Computed values

1. rutile GeO2 (P42/mnm): PET-OMat-S (machine-learned potential) (remark: without LO-TO splitting) top optical phonon 782 cm⁻¹ [experimental value: highest zone-centre phonon 873 cm⁻¹ (rutile-type, 300 K, micro-Raman spectroscopy)]